Calculated properties

YScAl2N4 (space group C2/m, no. 12) | DFT (PBEsol) | computed width of the largest electronic gap close to E_F 0.677 eV | computed energy gap between occupied and unoccupied states 0.677 eV
Y2NCl3 (space group Pbcn), S substituting for Cl (3-fold site), 1 in 12 | r2SCAN meta-GGA | computed width of the largest electronic gap close to E_F 3.020 eV | computed energy gap between occupied and unoccupied states 0.566 eV
In2SiO5 (space group P-1, no. 2) | DFT (PBEsol) | computed width of the largest electronic gap close to E_F 2.323 eV | computed energy gap between occupied and unoccupied states 2.323 eV
Ba2Zr3O8 (space group C2/m, no. 12), Hf substitutional on Zr (Hf_{Zr}) (site 1 of 2), 1/6 substitution | DFT (PBEsol) | computed width of the largest electronic gap close to E_F 3.866 eV | computed energy gap between occupied and unoccupied states 3.866 eV
Ga2Al9InP6Sb6 (space group Pm), far pair | HISS | computed width of the largest electronic gap close to E_F 1.338 eV | computed energy gap between occupied and unoccupied states 1.338 eV
InGaN2 (space group Cc, no. 9), neutral vacancy on the Ga sublattice (V_{Ga}) (site 2 of 2), 32-atom simulation cell | HSE06 hybrid DFT | computed width of the largest electronic gap close to E_F 0.742 eV | computed energy gap between occupied and unoccupied states 0.742 eV | net μ_spin per cell 3 Bohr magnetons | largest atomic spin magnetic moment 0.579 Bohr magnetons [expt.: In0.5Ga0.5N (alloy, wurtzite, P63mc): band gap = 1.75 eV (film, 295 K, optical absorption)]
InAlN2 (space group Pmm2, no. 25) | HLE16 | computed width of the largest electronic gap close to E_F 1.405 eV | computed energy gap between occupied and unoccupied states 1.405 eV [expt.: Al0.5In0.5N (alloy, wurtzite, P63mc): optical gap = 2.56 eV (film, sputtered on sapphire, degenerate n-type 10^20-10^21 cm-3, Burstein-Moss shifted)]
Sr2PdTeO6 (space group C2/m, no. 12), Se substitutional on Te (Se_{Te}), 25% Se doping | SCAN0 | computed width of the largest electronic gap close to E_F 3.966 eV | computed energy gap between occupied and unoccupied states 3.966 eV